Computed values

Task: estimate the PBEsol result for Sc5Sn3 in No. 193.
Answer: V/N 22.7 Å^3/atom
In the lab, it shows a volume of 22.85 Å³/atom (diffraction).

Q: What does r2SCAN0 give for rock salt calcium monoselenide?
A: The V/N is 26.1 Å^3/atom.

Q: What does rVV10 give for NaCl (common salt)?
A: The V/N is 21.9 Å^3/atom.
Measurements on NaCl (Fm-3m) find a volume of 22.42 Å³/atom (295 K, diffraction).

Q: What does revTPSS give for tetragonal strontium molybdate(VI)?
A: The V/N is 14.7 Å^3/atom.
Experimentally, SrMoO4 (I41/a) has a volume of 14.64 Å³/atom (298 K, diffraction).

Q: What does PBEsol give for calciotantite (CaTa4O11)?
A: The V/N is 12.8 Å^3/atom.
Measurements on it find a volume of 12.84 Å³/atom (diffraction).

Q: What does r2SCANh give for Heusler Pd2ZrSn?
A: The V/N is 17.8 Å^3/atom.

Q: What does OFR2 give for Tl3AsS4 in Pnma?
A: The V/N is 27.1 Å^3/atom.
In experiments on it, the volume is 27.39 Å³/atom (diffraction).

Task: estimate the HSE06+D3 result for BaIn2O4 in No. 14.
Answer: V/N 14.3 Å^3/atom
Experimentally, BaIn2O4 (P21/c) has a volume of 14.68 Å³/atom (diffraction).

Task: estimate the SCAN result for SmScO3 (samarium scandium oxide) in No. 62.
Answer: V/N 12.6 Å^3/atom
Measurements on it find a volume of 12.70 Å³/atom (diffraction).

Task: estimate the MS2 result for cubic sodium monosulfide.
Answer: V/N 22.7 Å^3/atom
Experimentally, it has a volume of 23.39 Å³/atom (diffraction).

Task: estimate the vdW-DF2 result for Na2Ti2Sb2O in No. 139.
Answer: V/N 21.8 Å^3/atom
As measured, it has a volume of 20.40 Å³/atom (diffraction).

Q: What does RPBE give for CuHg(SeO3)2 in No. 14 (remark: it relaxed far from the starting structure)?
A: The V/N is 23.1 Å^3/atom.
In the lab, it shows a volume of 14.51 Å³/atom (293 K, diffraction).

Q: What does PBE+D3 give for FeB-type zirconium monosilicide?
A: The V/N is 17.2 Å^3/atom.
In the lab, it shows a volume of 17.41 Å³/atom (diffraction).

Q: What does vdW-DF2 give for Rb2In2(Te4O10)(TeO3)2 in No. 2?
A: The V/N is 18.8 Å^3/atom.
Experiment gives it a volume of 17.27 Å³/atom (298 K, diffraction).

Q: What does vdW-DF-cx give for LuCo3 in No. 166?
A: The V/N is 13.5 Å^3/atom.

Q: What does r2SCAN+D4 give for CsDyZnTe3 in No. 63?
A: The V/N is 36.0 Å^3/atom.
As measured, CsDyZnTe3 (Cmcm) has a volume of 35.46 Å³/atom (153 K, diffraction).

Task: estimate the PBE0 result for In in I4/mmm.
Answer: V/N 26.5 Å^3/atom
In the lab, it shows a volume of 26.02 Å³/atom (diffraction).

Task: estimate the BEEF-vdW result for GaF3 in R-3c.
Answer: V/N 12.5 Å^3/atom
In the lab, it shows a volume of 11.77 Å³/atom (293 K, diffraction).

Task: estimate the PBE+D3 result for cubic silicon diphosphide.
Answer: V/N 15.2 Å^3/atom
Experimentally, it has a volume of 15.28 Å³/atom (diffraction).

Q: What does revPBE give for LuPd3 in Pm-3m?
A: The V/N is 17.5 Å^3/atom.
In experiments on it, the volume is 16.43 Å³/atom (diffraction).

Q: What does HSE06 give for NbBr5 (niobium(V) bromide) in No. 2?
A: The V/N is 39.8 Å^3/atom.
Experimentally, it has a volume of 30.28 Å³/atom (215 K, diffraction).

Task: estimate the vdW-DF2 result for olivine-type Tm2ZnS4.
Answer: V/N 24.8 Å^3/atom
As measured, it has a volume of 23.21 Å³/atom (diffraction).

Task: estimate the r2SCAN result for CsNbB2O6 in Pmn21.
Answer: V/N 14.8 Å^3/atom
In experiments on it, the volume is 14.58 Å³/atom (diffraction).

Q: What does MS2 give for InP (indium monophosphide)?
A: The V/N is 25.7 Å^3/atom.
When it is measured, the volume is 25.03 Å³/atom (diffraction).